Calculated properties

Sc4Rh2CuZn in R-3m / MACE-MPA-0 (machine-learned potential) / compression modulus 98 GPa
Cr5Mn in Cmmm / PET-OMat-S (machine-learned potential) / compression modulus 181 GPa
SrCa3Ag8Al8 in I4mm / PET-MAD-S 1.6 (machine-learned potential) / compression modulus 63 GPa
Mo2Ga2C in P6_3/mmc / PBEsol / compression modulus 169 GPa [measured: bulk modulus 139 GPa (synchrotron X-ray diffraction in a diamond anvil cell)]